Calculated properties

Mg₂CuSi₂ (space group P4/mbm) | r2SCAN | atomic volume 16.4 Å3/atom
In₄Al₃N₆As (space group R3m) | HSE06 | atomic volume 14.8 Å3/atom
coesite (silica) | PBEsol | atomic volume 11.6 Å3/atom; vs experimental value: volume = 11.38 Å³/atom (diffraction)
Ba3SrTa2S9 (space group P-3m1) | vdW-DF | atomic volume 28.1 Å3/atom